{"formula": "SrTiPb2O6", "sg": "P4mm", "xc": "GW (G₀W₀@PBE)", "calculated minimum direct band gap [eV]": 2.010}
{"formula": "ZrAl2BaO6", "sg": "#121", "xc": "LAK", "calculated minimum direct band gap [eV]": 3.457}
{"formula": "GaAlIn8P6As4", "sg": "#5", "xc": "AK13", "calculated minimum direct band gap [eV]": 1.387}
{"formula": "SnO", "sg": "Pmn21", "xc": "PBEsol+D3", "calculated minimum direct band gap [eV]": 1.980, "lab value": "SnO (P4/nmm): smallest direct gap = 2.27 eV"}
{"formula": "CdKCl2Br", "sg": "#123", "xc": "GW (G₀W₀@HSE06)", "calculated minimum direct band gap [eV]": 4.712}
{"formula": "ZrCaO3", "sg": "#140", "case": "in the unit cell of SrZrO3", "xc": "HSE06", "calculated minimum direct band gap [eV]": 5.337}
{"formula": "GeSi5", "sg": "P3m1", "case": "-1.2% uniaxial strain along [11-20]", "xc": "GW (G₀W₀@PBEsol)", "calculated minimum direct band gap [eV]": 1.390}
{"formula": "WMo3Se8", "sg": "P-6m2", "case": "-2% biaxial strain in the (0001) plane", "xc": "r2SCAN", "calculated minimum direct band gap [eV]": 1.711}
{"formula": "Sc2Si4O11", "sg": "P-1", "case": "at 6 GPa", "xc": "evGW0@r2SCAN", "calculated minimum direct band gap [eV]": 7.678}
{"formula": "C22H14", "sg": "#2", "xc": "HISS", "calculated minimum direct band gap [eV]": 1.341, "lab value": "optical gap = 1.78 eV (10 K, reflectance and transmission)"}
{"formula": "m-NbLaO4", "case": "[100], [010] shear strain component = +1.5%", "xc": "HSE06", "calculated minimum direct band gap [eV]": 5.518, "hole effective mass (harmonic mean over directions) [m_0]": 1.712, "E_strained − E_unstrained [meV atom⁻¹]": 0.283, "τ [GPa]": 0.397, "lab value": "NbLaO4 (C2/c): optical gap = 4.35 eV (from a fit that allows for excitons, at an unstated temperature, by diffuse reflectance, on a powder)"}
{"formula": "C10H10AuN2S8", "sg": "#2", "xc": "LDA", "calculated minimum direct band gap [eV]": 0.272}
{"formula": "BiAgSe2", "sg": "P-421m", "xc": "PBEsol", "calculated minimum direct band gap [eV]": 0.419}
{"formula": "Cd2MgTe3", "sg": "#9", "case": "+1% [010] uniaxial strain, lateral dimensions fixed", "xc": "mBJ", "calculated minimum direct band gap [eV]": 2.191}
{"formula": "YAgSe2", "sg": "P-421m", "xc": "HSE06", "calculated minimum direct band gap [eV]": 1.879}
{"formula": "wurtzite ZnSe", "xc": "SOGGA11", "calculated minimum direct band gap [eV]": 1.802, "lab value": "band gap = 2.8 eV (wurtzite, 0 K, direct)"}
{"formula": "Hg2SO4", "sg": "#13", "case": "(001) plane strained biaxially by +2.4%", "xc": "HSE06@PBE", "calculated minimum direct band gap [eV]": 3.867}
{"formula": "Ga7AlSe5S3", "sg": "P3m1", "xc": "HSE06+D3", "calculated minimum direct band gap [eV]": 2.283}
{"formula": "Sc4Sr2BaO9", "sg": "#166", "xc": "RS-DDH", "calculated minimum direct band gap [eV]": 4.762}
{"formula": "TlGaCl6", "sg": "C2", "xc": "TM", "calculated minimum direct band gap [eV]": 2.789}
{"formula": "Bi2Ba2O7", "sg": "#12", "case": "(010) plane strained biaxially by -1.2%", "xc": "GW (G₀W₀@r2SCAN)", "calculated minimum direct band gap [eV]": 3.178}
{"formula": "TiSSe", "sg": "#24", "xc": "HSE06", "calculated minimum direct band gap [eV]": 2.195}
{"formula": "Ba2GeSe4", "sg": "#11", "xc": "BEEF-vdW", "calculated minimum direct band gap [eV]": 1.593}
{"formula": "Ga3In4P6Sb", "sg": "#160", "case": "in the unit cell of In4Ga3As6Sb", "xc": "r2SCAN+SOC", "remark": "doubtful: the gap is so narrow that the bands may be crossed or inverted", "calculated minimum direct band gap [eV]": 0.060}
{"formula": "In5AlP6", "sg": "Pm", "case": "+1.5% biaxial strain in the (010) plane", "xc": "GLLB-SC", "calculated minimum direct band gap [eV]": 1.560}
{"formula": "C2H6Zn", "sg": "#14", "xc": "HSE06+D3(BJ)", "calculated minimum direct band gap [eV]": 5.690}
{"formula": "ZnSb2O6", "sg": "P-31m", "xc": "HSE06", "calculated minimum direct band gap [eV]": 3.334, "lab value": "ZnSb2O6 (P42/mnm): band gap = 3.35 eV (powder, UV-vis diffuse reflectance)"}
{"formula": "La7YO12", "sg": "Pm", "case": "at 12 GPa", "xc": "vdW-DF", "calculated minimum direct band gap [eV]": 2.712}
{"formula": "Sn2ZnS2Se", "sg": "Cmc21", "xc": "GLLB-SC", "calculated minimum direct band gap [eV]": 2.197}
{"formula": "Sn4H8N2S2", "sg": "#15", "case": "(001) plane strained biaxially by +1%", "xc": "HSE06", "calculated minimum direct band gap [eV]": 2.857}
{"formula": "Al2AgAsSe2", "sg": "#119", "xc": "HSE06", "calculated minimum direct band gap [eV]": 1.888, "hole effective mass (harmonic mean over directions) [m_0]": 0.393}
{"formula": "Li3PSe4", "sg": "#31", "case": "(010) plane strained biaxially by -1.6%", "xc": "r2SCAN", "calculated minimum direct band gap [eV]": 2.306}